Computed values

Co2AuSn (P4/mmm), +2% biaxial strain in the (100) plane | DFT (r2SCAN) (remark: doubtful) | energy relative to the unstrained cell 4.841 meV/atom | mean in-plane stress, positive in tension 2.555 GPa
C₆H₆O₇ (P2₁2₁2₁), at 1 GPa | DFT (LDA) (remark: doubtful) | mean electron effective mass 5.49 electron masses
BaS (P63/mmc) | hybrid DFT (HSE06) | volume 32.3 Å³ per atom [expt.: BaS (Fm-3m): volume 32.58 Å³/atom (diffraction)]
C₂₀H₈S₂ (P2₁/c), at 4 GPa | r²SCAN+D3(BJ) | mean electron effective mass 2.76 electron masses
low-temperature monoclinic BaBiO3 (P21/c) | DFT (LDA) | density of states within about 0.4 eV of the Fermi level 0.092 states/eV per atom
CoIrAl (F-43m), spins parallel | DFT-PBEsol | volume 15.4 Å³ per atom
Ge₂Bi₂S₅, two-dimensional structure, constrained to the Ge₂Bi₂Se₅ lattice | DFT (r2SCAN) | electron affinity 5.50 eV
BaSrIrO4 (I4mm) | DFT-PBEsol | spin polarisation near the Fermi level -8.10 % | largest spin moment on one atom 0.181 μB